[DFT-HSE06] Ga2SeS (P2/m, monoclinic): calculated band gap = 2.15 eV
[r²SCAN0] Cd3Hg3Se2Te4 (Cm): calculated band gap = 1.39 eV
[DFT-HSE06] Mg2SnZnO4 (P2/m, monoclinic), at 16 GPa: calculated band gap = 0.64 eV
[DFT-HSE06] Ti2AlCN2 (I4mm), at 8 GPa: calculated band gap = 0.00 eV
[DFT (LDA)] chalcopyrite silver thiogallate, +1.6% biaxial strain in the (100) plane: calculated band gap = 0.83 eV; vs experiment: unstrained AgGaS2 (I-42d): band gap 2.7 eV (77 K, photoluminescence excitation)
[LAK] InAlB2P4 (I-42m, tetragonal): calculated band gap = 1.23 eV
[N12-SX] BaCaGeS4 (P21/m): calculated band gap = 3.57 eV
[DFT-HSE06] CaInAlSe4 (I-4, tetragonal), +1% biaxial strain in the (100) plane: calculated band gap = 3.21 eV
[HSEsol+SOC] SrAu2Ga2 (P4/nmm, tetragonal): calculated band gap = 0.00 eV
[DFT-HSE06] Zn3STe2 (Imm2, orthorhombic): calculated band gap = 2.04 eV
[DFT-HSE06] MnWP2 (P63/mmc, hexagonal): calculated band gap = 0.00 eV
[DFT-HSE06] NbCoSe2 (P-4m2), +3.6% biaxial strain in the (001) plane, other dimensions held: calculated band gap = 0.00 eV
[DFT-r2SCAN] PtPd2Al (Fmmm, orthorhombic): calculated band gap = 0.00 eV
[HSE06+D3(BJ)] GaSb2Se (R3m, rhombohedral), +3.6% shear strain between [0001] and [11-20]: calculated band gap = 0.00 eV
[DFT-r2SCAN] Hf4BC3 (Pm-3m, cubic), +2.4% uniaxial strain along [111]: calculated band gap = 0.00 eV
[DFT (LDA)] oxygen (C2/m, monoclinic), at 3 GPa: calculated band gap = 0.88 eV
[HSE12] K2AgYb3S6 (C2/m) (remark: doubtful: a missing or small moment may come from starting with too little spin, or none): calculated band gap = 0.00 eV
[DFT-r2SCAN] In3Al4As6Sb (Imm2, orthorhombic): calculated band gap = 0.77 eV
[DFT-r2SCAN] BaAlO3 (Pm-3m): calculated band gap = 0.00 eV
[HLE16] CdBe4S3Te2 (Imm2, orthorhombic): calculated band gap = 1.89 eV
[DFT-HSE06] Hg4Zn2Se5Te (P3m1, trigonal): calculated band gap = 0.00 eV
[LDA+U] α-uranium(VI) oxide (P-3m1, trigonal): calculated band gap = 1.99 eV; vs experiment: UO3 (P-3m1): band gap 2.26 eV (film, UV-vis spectroscopy)
[r²SCAN+rVV10] NiAg6Al (P4/mmm): calculated band gap = 0.00 eV
[HISS] Hf3Ga2 (P4/mbm, tetragonal), +1% biaxial strain in the (001) plane: calculated band gap = 0.00 eV
[DFT-HSE06] BaNiPdP4 (I-4m2, tetragonal), -0.5% uniaxial strain along [100]: calculated band gap = 0.00 eV
[mTASK] AuTaBr6 (R-3, rhombohedral), at 8 GPa: calculated band gap = 1.08 eV
[GW (G0W0 from PBE)] Ge2SSe (Pmn21, orthorhombic), +1.6% biaxial strain in the (010) plane, other dimensions held: calculated band gap = 1.48 eV; vs experiment: unstrained Ge2SSe (alloy, Pnma): band gap 1.28 eV (optical absorption)
[DFT-HSE06] PdIrSi2 (P4mm, tetragonal): calculated band gap = 0.00 eV
[HSEsol] Co2Ag2CuRu (C2/m, monoclinic): calculated band gap = 0.00 eV
[GW (G0W0 from PBE)] AlB5N6 (P3m1, trigonal), -3.6% biaxial strain in the (10-10) plane: calculated band gap = 4.93 eV
[BEEF-vdW] Cd2Sn2SiO8 (C2/m, monoclinic): calculated band gap = 1.16 eV
[DFT-HSE06] L12 CrPd3 (Pm-3m), +1.6% biaxial strain in the (001) plane: calculated band gap = 0.00 eV